Crystal; Symmetry; System; Method; Remark; Computed band gap [eV]; expt.
AuGaS2; I-42d; -; evGW@r²SCAN; -; 0.94; -
As4Se3Te3; Cm; -; M08-SO; -; 2.37; As2Se1.5Te1.5 (alloy, amorphous): optical gap 0.94 eV (optical absorption edge)
Cd6S3SeTe2; P3m1; -; GW (G₀W₀@r²SCAN); -; 0.77; -
Ni2SnSb; P-6m2; -; WC; -; 0.00; -
HfSeH2; R3m; -; HSE06; -; 1.14; -
ZnNS3; C2/m; -; HSE06+D3(BJ); doubtful; 0.34; -
Y2C3N6; C2/m; +2.4% biaxial strain in the (001) plane, other dimensions held; HSE06; -; 3.66; -
AuBiOTe; Cmme; at 1.5 GPa; HSE06; -; 0.51; -
CsNaOsO4; I-4; -; PBEsol; -; 1.19; -
Ti3C2; C2/m; -; HISS+SOC; -; 0.00; -
alpha-quartz SiO2; P3221; at 1.5 GPa; M06-SX; -; 8.42; SiO2 (quartz, P3121) at ambient pressure: band gap 9.0 eV (approximate)
Lu2Sc3AgSe8; R3m; -; DD-RSH-CAM+SOC; -; 2.58; -
Mg3Sc6Hf2Ti; Cmmm; -; HSE06; -; 0.00; -
K4Cu4SeS3; Imm2; -1.2% biaxial strain in the (010) plane; HSE06; -; 1.43; -
cubic Hf3N4; I-43d; under uniaxial strain of +3% in the [110] direction; GLLB-SC; -; 2.28; unstrained Hf3N4 (I-43d): band gap 2.05 eV (soft X-ray absorption and emission spectroscopy)
BaSrW2O8; I-4m2; -; DSH; -; 8.39; -